Calculations on Al2Ga2SbAs3 [Pm] with DFT (PBE) yield a polycrystalline longitudinal sound velocity of 4.926 km s⁻¹, a transverse acoustic velocity v_T in polycrystalline form of 2.871 km s⁻¹ and a θ_D^el of 323.8 K.

With PET-OMat-S (machine-learned potential), we obtain for zinc-blende HgSe [F-43m] a polycrystalline longitudinal sound velocity of 2.801 km s⁻¹, a transverse acoustic velocity v_T in polycrystalline form of 1.399 km s⁻¹ and a θ_D^el of 149.1 K. Experimentally, it has a Debye temperature of 151 K.

Calculations on rock-salt NaBr with MACE-MPA-0 (machine-learned potential) yield a polycrystalline longitudinal sound velocity of 3.306 km s⁻¹, a transverse acoustic velocity v_T in polycrystalline form of 1.916 km s⁻¹ and a θ_D^el of 209.5 K. Experiment gives it a longitudinal speed of sound of 3.284 km/s (298 K), a transverse speed of sound of 1.885 km/s (298 K) and a Debye temperature of 225 K (cubic, single crystal).

With DFT (PBEsol), we obtain for Pd [Fm-3m] a polycrystalline longitudinal sound velocity of 4.744 km s⁻¹, a transverse acoustic velocity v_T in polycrystalline form of 2.053 km s⁻¹ and a θ_D^el of 282.8 K. Experimentally, it has a longitudinal speed of sound of 4540 m/s (fcc, 293 K), a transverse speed of sound of 1900 m/s (fcc) and a Debye temperature of 275 K (from elastic constants, elastic constants extrapolated to 0 K).

With MACE-MPA-0 (machine-learned potential), we obtain for cubic NbSrO3 a polycrystalline longitudinal sound velocity of 6.992 km s⁻¹, a transverse acoustic velocity v_T in polycrystalline form of 3.680 km s⁻¹ and a θ_D^el of 513.6 K.

Calculations on GaAl3InSb5 [Pm] with PET-OMat-S (machine-learned potential) yield a polycrystalline longitudinal sound velocity of 4.078 km s⁻¹, a transverse acoustic velocity v_T in polycrystalline form of 2.319 km s⁻¹ and a θ_D^el of 243.3 K.

Calculations on BN [F-43m] with r2SCAN meta-GGA yield a polycrystalline longitudinal sound velocity of 16.30 km s⁻¹, a transverse acoustic velocity v_T in polycrystalline form of 10.73 km s⁻¹ and a θ_D^el of 1936 K. In the lab, it shows a longitudinal speed of sound of 16420 m/s (zinc blende, average calculated from measured elastic moduli), a transverse speed of sound of 10780 m/s (zinc blende, average calculated from measured elastic moduli) and a Debye temperature of 1730 K (cubic, zinc blende).

Calculations on AlIn4P3SbAs [Pm] with PET-MAD-S 1.6 (machine-learned potential) yield a polycrystalline longitudinal sound velocity of 4.508 km s⁻¹, a transverse acoustic velocity v_T in polycrystalline form of 2.426 km s⁻¹ and a θ_D^el of 269.4 K.

With GFN1-xTB (tight binding), we obtain for In3AlGa2P3As3 [P31m] a polycrystalline longitudinal sound velocity of 4.548 km s⁻¹, a transverse acoustic velocity v_T in polycrystalline form of 2.319 km s⁻¹ and a θ_D^el of 267.9 K.

Calculations on Si4Ge3C [P-43m] with DFT (PBEsol) yield a polycrystalline longitudinal sound velocity of 6.766 km s⁻¹, a transverse acoustic velocity v_T in polycrystalline form of 3.985 km s⁻¹ and a θ_D^el of 497.9 K.

With GFN1-xTB (tight binding), we obtain for rock-salt GaAs [Fm-3m] a polycrystalline longitudinal sound velocity of 4.115 km s⁻¹, a transverse acoustic velocity v_T in polycrystalline form of 2.040 km s⁻¹ and a θ_D^el of 252.8 K. Experiment gives GaAs (F-43m) a longitudinal speed of sound of 5.2 km/s (293 K) and a transverse speed of sound of 3.35 km/s (single crystal, 300 K, piezoelectrically active shear mode). Experiment gives GaAs (phase not stated) a Debye temperature of 353 K (single crystal, 100 K, calorimetric).

With PBE+D3(BJ), we obtain for Ga4AsP3 [P-43m] a polycrystalline longitudinal sound velocity of 5.777 km s⁻¹, a transverse acoustic velocity v_T in polycrystalline form of 3.315 km s⁻¹ and a θ_D^el of 395.8 K.

Calculations on Al3GaPSb3 [Cm] with DFT (PBEsol) yield a polycrystalline longitudinal sound velocity of 4.903 km s⁻¹, a transverse acoustic velocity v_T in polycrystalline form of 2.757 km s⁻¹ and a θ_D^el of 305.6 K.

With DFT-LDA, we obtain for InAlO3 [R3c] a polycrystalline longitudinal sound velocity of 7.309 km s⁻¹, a transverse acoustic velocity v_T in polycrystalline form of 4.135 km s⁻¹ and a θ_D^el of 636.4 K.

With SevenNet-0 (machine-learned potential), we obtain for cubic antiperovskite SnCa3O a polycrystalline longitudinal sound velocity of 5.026 km s⁻¹, a transverse acoustic velocity v_T in polycrystalline form of 2.861 km s⁻¹ and a θ_D^el of 334.4 K.

With MACE-MPA-0 (machine-learned potential), we obtain for Al2Ga3InAs2Sb4 [Cm] a polycrystalline longitudinal sound velocity of 4.202 km s⁻¹, a transverse acoustic velocity v_T in polycrystalline form of 2.310 km s⁻¹ and a θ_D^el of 250.3 K.